Computed values

1. TiAs in P63/mmc, -1% biaxial strain in the (0001) plane: PBE lattice parameter along the a axis 3.614 angstrom, c 12.21 angstrom, crystal density 5.905 g cm⁻³, average nearest-neighbor distance 2.559 angstrom, shortest bond length from As to its first coordination sphere 2.532 angstrom, maximum distance from As to its first-shell neighbors 2.640 angstrom; vs experimental value: unstrained TiAs (P63/mmc): a = 3.64, c = 12.06 Å (powder)
2. C36 NbCo2 in P63/mmc, +1.6% uniaxial strain along [1-100]: r2SCAN lattice parameter along the a axis 4.769 angstrom, c 15.34 angstrom, crystal density 9.365 g cm⁻³, average nearest-neighbor distance 2.479 angstrom, shortest bond length from Co to its first coordination sphere 2.323 angstrom, maximum distance from Co to its first-shell neighbors 2.406 angstrom; vs experimental value: unstrained NbCo2 (C36, P63/mmc): a = 4.74, c = 15.46 Å